Formula	Symmetry	Case	Functional	Remark	Result	experiment
Ag3PS4	Pmn21	+1.2% biaxial strain in the (001) plane	LDA	-	hole conductivity effective mass (directional harmonic mean) 1.092 m_0	-
ordered W₀.₅Mo₀.₅Te₂	P6̄m2, No. 187	-2.25% biaxial strain in the (0001) plane, other dimensions held	GLLB-SC	-	hole conductivity effective mass (directional harmonic mean) 0.516 m_0	-
Be₂ZnH₆	C222, No. 21	-	PBEsol	-	hole conductivity effective mass (directional harmonic mean) 1.119 m_0	-
SrSe	Fm3̄m, No. 225	+1.2% shear strain between [001] and [110]	r2SCAN	-	hole conductivity effective mass (directional harmonic mean) 0.471 m_0; strain energy Es 0.379 meV/atom; tangential stress 0.278 GPa	-
Nb₂Se₅	Pbam, No. 55	-	r2SCAN	doubtful: the gap is so narrow that the bands may be inverted	hole conductivity effective mass (directional harmonic mean) 0.485 m_0	-
GaB₂Al₃N₆	P31m, No. 157	-	LDA	-	hole conductivity effective mass (directional harmonic mean) 0.713 m_0	-
cubic double perovskite Sr₂AlSbO₆	-	at 15 GPa	PBE+D4	doubtful	hole conductivity effective mass (directional harmonic mean) 0.893 m_0	-
ScInGaN3	P3m1	-1.6% biaxial strain in the (10-10) plane	WC	doubtful	hole conductivity effective mass (directional harmonic mean) 0.665 m_0	-
Al3PAs2	Imm2	-	PBEsol	-	hole conductivity effective mass (directional harmonic mean) 0.268 m_0	-
ordered Si₁.₅Ge₁.₅N₄	C2, No. 5	-	PBE	doubtful	hole conductivity effective mass (directional harmonic mean) 1.425 m_0	-
ZnGeTi₂O₆	R3, No. 146	-3% biaxial strain in the (0001) plane, other dimensions held	PBEsol	-	hole conductivity effective mass (directional harmonic mean) 5.187 m_0	-
BrF₃	Cmc2₁, No. 36	+0.5% biaxial strain in the (001) plane	PBE+D3	-	hole conductivity effective mass (directional harmonic mean) 2.116 m_0	-
Ba₂SrTi₃O₉	Cmmm, No. 65	at 20 GPa	PBE	-	hole conductivity effective mass (directional harmonic mean) 1.058 m_0	-
Ti₃GeO₈	P2, No. 3	-	revPBE	-	hole conductivity effective mass (directional harmonic mean) 1.780 m_0	-
TiSiO4	I41md	-	AM05	-	hole conductivity effective mass (directional harmonic mean) 1.566 m_0	-
ordered In₀.₅Ga₁.₅O₃	Cm, No. 8	-1% biaxial strain in the (010) plane	PBEsol	doubtful	hole conductivity effective mass (directional harmonic mean) 3.024 m_0	-
Tl₂CsScF₆	I4/m, No. 87	-	LAK	doubtful	hole conductivity effective mass (directional harmonic mean) 1.520 m_0	-
ordered In₀.₅Ga₀.₅S	-	two-dimensional crystal, -2% biaxial strain in its plane	PBE	doubtful	hole conductivity effective mass (directional harmonic mean) 3.275 m_0	-
inverse spinel Mg₂SnO₄	Imma, No. 74	-	LAK	doubtful	hole conductivity effective mass (directional harmonic mean) 2.207 m_0	-
Hf2ZrTiO8	P-42m	-0.5% biaxial strain in the (001) plane	LDA	doubtful	hole conductivity effective mass (directional harmonic mean) 2.304 m_0	-
La₄LuSc₃O₁₂	P1̄, No. 2	-	r2SCAN	-	hole conductivity effective mass (directional harmonic mean) 1.156 m_0	-
PbSO₃	P2₁/m, No. 11	+0.75% biaxial strain in the (010) plane	LAK	-	hole conductivity effective mass (directional harmonic mean) 2.461 m_0	-
SrHgO₂	Pnma, No. 62	-	r2SCAN	-	hole conductivity effective mass (directional harmonic mean) 0.690 m_0	-
SiGe	Pm	+1.6% uniaxial strain along [010], other dimensions held	PW91	doubtful: the gap is so narrow that the bands may be inverted	hole conductivity effective mass (directional harmonic mean) 0.134 m_0	-
Na₂Mg₂CS	P4mm, No. 99	-	PBEsol	-	hole conductivity effective mass (directional harmonic mean) 0.951 m_0	-
GeSi11	C2	+2.25% shear strain between [100] and [010]	GFN1-xTB (tight binding)	-	hole conductivity effective mass (directional harmonic mean) 0.305 m_0; strain energy Es 1.971 meV/atom; tangential stress 1.264 GPa	-
cubic CsPbBr₃	-	at 0.5 GPa	LDA	-	hole conductivity effective mass (directional harmonic mean) 0.154 m_0	CsPbBr3 (Pnma) at ambient pressure: hole mass 0.26 m_e (angle-resolved photoelectron spectroscopy)
TiGeSiO6	P2	-2.4% uniaxial strain along [001]	mBJ	doubtful	hole conductivity effective mass (directional harmonic mean) 3.323 m_0	-
Mo₂SSe₂Te	P2₁/m, No. 11	-	r2SCAN+D3(BJ)	-	hole conductivity effective mass (directional harmonic mean) 1.113 m_0	-
alpha-GeTe	R3m	-0.8% biaxial strain in the (11-20) plane	WC	doubtful: the gap is so narrow that the bands may be inverted	hole conductivity effective mass (directional harmonic mean) 0.125 m_0	GeTe (R3m): hole mass 0.3 m_e (2e+20 carriers per cm³, density-of-states)
HfGeO4	Cmmm	+2% biaxial strain in the (001) plane, other dimensions held	PBE	-	hole conductivity effective mass (directional harmonic mean) 1.768 m_0	-
ordered W₀.₅Mo₀.₅O₃	-	two-dimensional crystal, +1.5% uniaxial strain along a shortest lattice vector, other dimensions held	rev-vdW-DF2	-	hole conductivity effective mass (directional harmonic mean) 1.142 m_0; strain energy Es 2.283 meV/atom; uniaxial stress (tension positive) 2.706 N/m	-